In experiments on RbOs2O6 (Fd-3m), a = 10.12 Å (beta-pyrochlore).
Task: estimate the r2SCAN+rVV10 result for RbOs2O6 [Fd-3m].
Answer: cell length a 10.081 angstrom

Q: What does GGA-PBE give for CsLaP4O12 [P2_1]?
A: The formation enthalpy is -2.46 eV atom⁻¹.

In experiments on Bi12GeO20 (I23), the bulk modulus is 63.3 GPa.
Q: What does LAK give for sillenite-type Bi12GeO20?
A: The K_0 is 58 GPa.

Measurements on AgAuTe4 (P2/c) find a bulk modulus of 41.1 GPa (low-pressure monoclinic P2/c, single crystal, 300 K, high-pressure XRD).
Task: estimate the revPBE, Reuss's bound, as under hydrostatic pressure result for sylvanite (AgAuTe4).
Answer: K_0 17 GPa

In the lab, Zr2Ni (I4/mcm) shows a C11 of 159 GPa (CuAl2 (C16) type), a C12 of 128.2 GPa (single crystal, 293 K) and a C13 of 85.7 GPa (single crystal, 293 K). In the lab, Zr2Ni (I4/mcm) shows a Young's modulus of 76.82 GPa (polycrystal, film, nanoindentation).
Q: What does optB88-vdW give for C16 Zr2Ni [I4/mcm]?
A: The effective isotropic shear modulus μ is 19.2 GPa, the orientation-averaged Young's modulus is 54.9 GPa, the isotropic transverse contraction ratio is 0.426, the elastic modulus C11 is 166 GPa, the elastic modulus C12 is 126 GPa and the elastic modulus C13 is 93.3 GPa.

Q: What does revTPSS give for Ba2B10O17 [P-1] (remark: it relaxed far from the starting structure)?
A: The theoretical band gap E_g is 6.02 eV.

Q: What does GGA-PBEsol give for 2-MnP4 [P-1]?
A: The net magnetization is 0.00 μB per atom.

In the lab, Mg4Nb2O9 (P-3c1) shows a volume of 10.79 Å³/atom (diffraction).
Q: What does PBE0 give for Mg4Nb2O9 [P-3c1]?
A: The volume is 10.7 Å^3/atom.

In experiments on Cu3NbSe4 (P-43m), the smallest direct gap is 2.45 eV (powder, optical absorption).
Q: What does r2SCANh give for sulvanite copper niobium selenide (at the r2SCAN geometry)?
A: The theoretical smallest direct gap is 2.62 eV.

Experimentally, GaS (P63/mmc) has a C33 of 36 GPa, a C44 of 8.1 GPa (β, single crystal, Brillouin scattering) and a C66 of 44.3 GPa (Brillouin scattering by Polian et al.).
Task: estimate the r2SCAN0 result for β-gallium(II) sulfide [P6_3/mmc].
Answer: elastic modulus C33 16.0 GPa, elastic modulus C44 4.7 GPa and elastic modulus C66 46.5 GPa

In experiments on NaBF4 (Cmcm), a = 6.842, b = 6.272, c = 6.795 Å (293 K, synchrotron powder XRD, on the paper's own axes).
Task: estimate the rVV10 result for ferruccite (NaBF4) [Cmcm].
Answer: cell length a 6.784 angstrom, lattice constant b 6.140 angstrom and c-axis length 6.792 angstrom

Task: estimate the r2SCANh result for Pt2B [P6_3/mmc].
Answer: formation enthalpy -0.23 eV atom⁻¹

When Rb2TeBr6 (Fm-3m) is measured, the band gap is 2.19 eV (experimental optical value tabulated in a review).
Q: What does LC-ωPBE give for vacancy-ordered double perovskite Rb2TeBr6 [Fm-3m] (on the r2SCAN+rVV10 structure)?
A: The theoretical band gap E_g is 6.49 eV.

Q: What does revPBE give for ytterbium hexaboride (YbB6) [Pm-3m]?
A: The net magnetization is 0.00 μB per atom.

As measured, Ca2CuO3 (Immm) has a Debye temperature of 521 K (single crystal, calorimetric, heat capacity).
Task: estimate the RPBE result for dicalcium cuprate (Ca2CuO3) [Immm].
Answer: compressional wave velocity v_p 6.55 km s⁻¹, shear-wave speed 3.68 km s⁻¹ and Debye temperature 500 K

Measurements on KI (Fm-3m) find a highest zone-centre phonon of 101 cm⁻¹ (film, far-infrared transmission).
Q: What does r2SCAN-L give for rock-salt potassium iodide (remark: without LO-TO splitting)?
A: The highest-frequency Γ mode without LO–TO splitting is 102 cm⁻¹.

Task: estimate the HLE17 result for tetragonal scheelite bismuth vanadate [I4_1/a] (at the r2SCAN geometry).
Answer: theoretical smallest direct gap 2.35 eV

Q: What does GGA-PBEsol give for Fe2MnSi [Fm-3m]?
A: The μ_spin(Fe) is 0.52 Bohr magnetons.

As measured, BaSe (Fm-3m) has a static permittivity of 10.7.
Task: estimate the r²SCAN result for rock-salt BaSe [Fm-3m].
Answer: total (electronic + ionic) dielectric constant 12.3

Q: What does BLYP give for LaAl [Cmcm]?
A: The volume is 28.1 Å^3/atom.

Measurements on GaSb (F-43m) find a highest zone-centre phonon of 225.6 cm⁻¹ (zinc blende, Raman scattering).
Task: estimate the vdW-DF3-opt2 result for cubic gallium antimonide (remark: without LO-TO splitting).
Answer: highest-frequency Γ mode without LO–TO splitting 213 cm⁻¹

As measured, HgIn2Te4 (I-4) has a band gap of 0.86 eV (defect chalcopyrite, 298 K, structure assignment uncertain).
Q: What does HISS give for defect chalcopyrite HgIn2Te4 (cell and ions relaxed in r2SCAN+rVV10)?
A: The theoretical smallest direct gap is 1.57 eV.

Measurements on Sm2Ti2O5S2 (I4/mmm) find a = 3.819, c = 22.964 Å (diffraction).
Q: What does rev-vdW-DF2 give for Sm2Ti2O5S2 [I4/mmm]?
A: The cell length a is 3.818 angstrom and the c-axis length is 23.075 angstrom.

Experimentally, Sr (Fm-3m) has a = 6.07 Å (fcc, 298 K).
Task: estimate the r2SCAN+rVV10 result for Sr [Fm-3m].
Answer: cell length a 6.080 angstrom

Q: What does vdW-DF3-opt2 give for kesterite-type copper zinc germanium sulfide?
A: The volume is 18.7 Å^3/atom.

When ZrV2 (Fd-3m) is measured, the volume is 17.15 Å³/atom (diffraction).
Q: What does BLYP give for C15 ZrV2 [Fd-3m]?
A: The volume is 17.1 Å^3/atom.

In the lab, RbCl (Fm-3m) shows a band gap of 8.2 eV (NaCl type).
Q: What does r2SCANh give for rock-salt rubidium chloride?
A: The theoretical smallest direct gap is 6.25 eV.

Q: What does HSEsol give for Sr2SnS3F2 [Pnma]?
A: The theoretical smallest direct gap is 3.21 eV.

Experiment gives EuTe (Fm-3m) a volume of 35.68 Å³/atom (diffraction).
Task: estimate the BLYP result for rock-salt EuTe [Fm-3m].
Answer: volume 37.7 Å^3/atom

Measurements on As2O3 (P21/c) find a volume of 16.34 Å³/atom (298 K, diffraction).
Q: What does rVV10 give for claudetite (arsenic trioxide) [P2_1/c]?
A: The volume is 15.8 Å^3/atom.

Q: What does HSE give for dichromium nitride (Cr2N) [P-31m]?
A: The net magnetization is 0.07 μB per atom.

Q: What does revPBE+D3 give for LuMnO3 [P63cm]?
A: The K_0 is 160 GPa.